Calculated properties

NaICl2 in C2/c, -1% biaxial strain in the (001) plane
functional: PBE0
V/N: 31.6 Å3/atom

Zn2AlGa3O8 in R-3m
functional: r²SCAN+D4
V/N: 10.0 Å3/atom

HfV2B6 in P6/mmm
functional: PBEsol+DMFT
long-time d-shell moment in the paramagnet (maximum over sites): 0.236 μ_B
largest instantaneous d-electron local moment: 1.796 μ_B
quasiparticle mass enhancement: 1.231

BaNi2Si in Pmmn
functional: r²SCAN+rVV10
V/N: 19.5 Å3/atom

MgB2S4 in I4/m
functional: M11-L
electron band mass: 0.64 mₑ

RbNiBiF6 in P3
functional: optPBE-vdW
maximum spin magnetic moment on a single atom: 1.675 μ_B

Ga4AlAs5 in R3m
functional: r²SCAN
direction-averaged hole mass m_h (harmonic mean): 0.144 mₑ

Ni5SiAs in P4/mmm, +0.5% uniaxial strain along [001]
functional: r²SCAN
electronic DOS in a window of about ±0.2 eV centered on the Fermi energy: 0.542 states/eV per atom
E_strain: 0.059 meV per atom
uniaxial stress σ (positive in tension): 0.426 GPa

Pt5Se6Te4 in P3m1
functional: r²SCAN+D3(BJ)
frequency of the lowest Γ-point optical mode (negative values denote imaginary frequencies): 22.00 cm⁻¹

TiVGe in I4/mmm, -0.5% uniaxial strain along [100]
functional: HSE
V/N: 14.8 Å3/atom

K4H2ClBr in P2/m, +3% biaxial strain in the (001) plane, other dimensions held
functional: GGA-PBEsol
remark: without LO-TO splitting
ω_max(Γ): 556 cm⁻¹

CaLuZn4 in F-43m
functional: TPSS
electronic DOS in a window of about ±0.2 eV centered on the Fermi energy: 0.425 states/eV per atom

KNaHfF6 in P312
functional: GGA-PBEsol
total (electronic + ionic) dielectric constant: 5.2

δ′-NbN
functional: GGA-PBEsol
elastic Debye temperature θ_D: 750.9 K
experiment: NbN (hexagonal epsilon-NbN, P63/mmc): Debye temperature = 738 K (ceramic, 300 K, from elastic constants, ultrasonic interferometry)

AlBN2 in P3m1, +2.25% shear strain between [11-20] and [1-100]
functional: BLYP
E_strain: 1.347 meV per atom
shear stress: 2.232 GPa

Ga2SeTe2 in Cc, -1.5% biaxial strain in the (010) plane, other dimensions held
functional: GGA-PBEsol
remark: doubtful
total (electronic + ionic) dielectric constant: 14.0